Within rev-vdW-DF2, EuF2 (Fm-3m) is found to have a bulk modulus B of 72 GPa. In the lab, it shows a bulk modulus of 64.4 GPa (fluorite, single crystal, 300 K, adiabatic, from single-crystal constants, ultrasonic pulse). chrysoberyl (BeAl2O4) was studied in vdW-DF-cx, where its bulk modulus B equals 221 GPa. Experiment gives BeAl2O4 (Pnma) a bulk modulus of 242 GPa (high-pressure X-ray diffraction). Within r²SCAN+D4, BiCuOSe (P4/nmm) is found to have a bulk modulus B of 90 GPa. As measured, BiCuOSe (P4/nmm) has a bulk modulus of 83 GPa (powder, synchrotron XRD in diamond anvil cell). Within PBE, inverse spinel CoFe2O4 (Imma) is found to have a bulk modulus B of 171 GPa. As measured, CoFe2O4 (Fd-3m) has a bulk modulus of 185.7 GPa. rutile FeF2 (P42/mnm) was studied in PBE, where its bulk modulus B equals 95 GPa. As measured, FeF2 (P42/mnm) has a bulk modulus of 100 GPa. Within r²SCAN0, Ti2InC (P63/mmc) is found to have a bulk modulus B of 152 GPa. Experimentally, it has a bulk modulus of 148 GPa (MAX phase). triclinic CuWO4 (P-1) was studied in rev-vdW-DF2, where its bulk modulus B equals 106 GPa. In experiments on it, the bulk modulus is 139 GPa (triclinic cuproscheelite, high-pressure powder x-ray diffraction). Within BEEF-vdW, body-centered cubic Ta is found to have a bulk modulus B of 197 GPa. Experimentally, it has a bulk modulus of 196 GPa (bcc). Within r²SCAN, ferrosilite (FeSiO3) (Pbca) is found to have a bulk modulus B of 88 GPa. Experiment gives FeSiO3 (Pbca) a bulk modulus of 100 GPa (orthoferrosilite). NaCl-type RbBr was studied in r²SCAN+D3, where its bulk modulus B equals 15 GPa. Experiment gives RbBr (Fm-3m) a bulk modulus of 13 GPa (polycrystal, 298 K). Within rVV10, grossular garnet Ca3Al2Si3O12 is found to have a bulk modulus B of 158 GPa. When Ca3Al2Si3O12 (Ia-3d) is measured, the bulk modulus is 168.4 GPa (grossular garnet, 298 K, adiabatic, Brillouin scattering). CoSb3 (Im-3) was studied in HSE06, where its bulk modulus B equals 94 GPa. Experimentally, it has a bulk modulus of 82 GPa (skutterudite, 298 K, 95% dense). MnAl2O4 spinel was studied in AM05, where its bulk modulus B equals 188 GPa. Experiment gives it a bulk modulus of 200 GPa (single crystal, Brillouin scattering). geversite (PtSb2) was studied in LDA, where its bulk modulus B equals 128 GPa. Bi2Ge3O9 (P63/m) was studied in vdW-DF2, where its bulk modulus B equals 45 GPa. Pb3Bi2S6 (Cmcm) was studied in optB88-vdW, where its bulk modulus B equals 52 GPa. α-SnSe (Pnma) was studied in RPBE, Reuss's bound, as under hydrostatic pressure, where its bulk modulus B equals 6 GPa. As measured, SnSe (Pnma) has a bulk modulus of 39.8 GPa (GeS-type orthorhombic (Phase I), powder, 300 K, EOS fit to synchrotron XRD P-V data). Within optB86b-vdW, 2H-MoSe2 is found to have a bulk modulus B of 48 GPa. When it is measured, the bulk modulus is 45.7 GPa. Within B3LYP, SmScO3 (Pnma) is found to have a bulk modulus B of 168 GPa. Bi2ZnB2O7 (Pba2) was studied in r²SCAN, where its bulk modulus B equals 103 GPa. fluorite-type AuGa2 was studied in BLYP, where its bulk modulus B equals 44 GPa. Within revTPSS, alpha-B6O is found to have a bulk modulus B of 231 GPa. In experiments on B6O (R-3m), the bulk modulus is 243 GPa (polycrystal, 99% dense, pulse-echo ultrasound). Within r²SCAN+D4, hexagonal HoMnO3 (P63cm) is found to have a bulk modulus B of 176 GPa. D88 Ti5Si3 was studied in PBE+D3, where its bulk modulus B equals 153 GPa. In the lab, Ti5Si3 (P63/mcm) shows a bulk modulus of 140 GPa (single crystal, Hill average of elastic constants measured by resonance).